Simulation summary

Calculations on V2W5N7 (space group Amm2, orthorhombic) (under +1.5% shear between [010] and [001]) with r²SCAN yield a DOS near E_F (about ±0.4 eV) of 0.490 states/eV per atom. With PBE, we obtain for hexagonal La2O3 (space group P-3m1) (+1% biaxial strain in the (0001) plane) (remark: without LO-TO splitting) a top zone-centre optical mode of 425 cm-1. Experimentally, unstrained La2O3 (P-3m1) has a highest zone-centre phonon of 408 cm⁻¹ (single crystal, Raman spectroscopy). With HSE06@PBE, we obtain for β-Si3N4 (space group P63/m) (started as P63) a calculated band gap of 5.72 eV. In experiments on Si3N4 (c (cubic), Fd-3m), the band gap is 4.8 eV. Calculations on ScAlO3 (space group R32, rhombohedral) with MACE-MPA-0+D3(BJ) (machine-learned potential) yield a B_0 of 198 GPa. As measured, ScAlO3 (Pnma) has a bulk modulus of 218 GPa (isothermal equation of state from diffraction to 5.2 GPa).